formula	symmetry	theory	remark	result	experiment
NaInS2	P-3m1	WC	-	hole effective mass m<sub>h</sub>* harmonically averaged over directions 0.662 m₀; Hill shear modulus 26.61 GPa; E<sub>Hill</sub> 67.64 GPa; elastic stiffness c11 101.2 GPa; elastic stiffness c12 39.64 GPa	-
V-Cr compound VCr<sub>2</sub>	#12	HSE06 hybrid DFT	-	average DOS within approximately ±0.2 eV of the Fermi level 0.416 states/eV per atom	-
Si5C2Ge3	R3m	GFN1-xTB (tight binding)	-	V/N 18 Å3/atom	-
FeCuZn6	P4/mmm	SevenNet-0 (machine-learned potential)	not the ground state; without LO-TO splitting	ω<sub>max</sub>(Γ) 193 cm⁻¹	-
Sc-Pt-Ga compound ScPtGa	#187	PET-MAD-S 1.6 (machine-learned potential)	-	elastic stiffness c44 43.19 GPa; Poisson's ratio (Voigt–Reuss–Hill average) 0.323; v<sub>L</sub> (polycrystal) 4.269 km s⁻¹; polycrystalline transverse sound velocity 2.184 km s⁻¹; Debye temperature derived from elastic moduli 282.5 K	-
V-Fe-Al-Pb compound VFe<sub>4</sub>AlPb<sub>2</sub>	#166	r2SCAN meta-GGA	without LO-TO splitting	ω<sub>max</sub>(Γ) 279 cm⁻¹	-
SnHgS<sub>2</sub> (tin mercury sulfide)	#166	DFT-LDA	doubtful: it relaxed to a cell whose proportions differ from the given one's by over 8%	enthalpy of formation -0.3 eV/atom	-
θ-Al<sub>2</sub>Cu	#140	r2SCAN meta-GGA	-	elastic stiffness c33 203.5 GPa; elastic stiffness c44 29.37 GPa; Poisson's ratio (Voigt–Reuss–Hill average) 0.330; v<sub>L</sub> (polycrystal) 6.178 km s⁻¹; polycrystalline transverse sound velocity 3.113 km s⁻¹; Debye temperature derived from elastic moduli 427.4 K	Poisson's ratio 0.34, Debye temperature 402 K (single crystal, from elastic constants, pulse-echo-overlap elastic constants at 4.2 K)